## LaPd2Ge2 [I4/mmm, No. 139], on the lattice of LaNi2Ge2
DFT-r2SCAN results
calculated band gap: 0.0 eV
experimental value: unstrained LaPd2Ge2 (I4/mmm): band gap = 0 eV (a metal, no gap)